How well do first-principles methods describe C2H12BI3N2 (P21/m)?

Volume
- calculated, r²SCAN+rVV10: 13.44 Å³/atom
- lab: 13.89 Å³/atom (93 K, diffraction)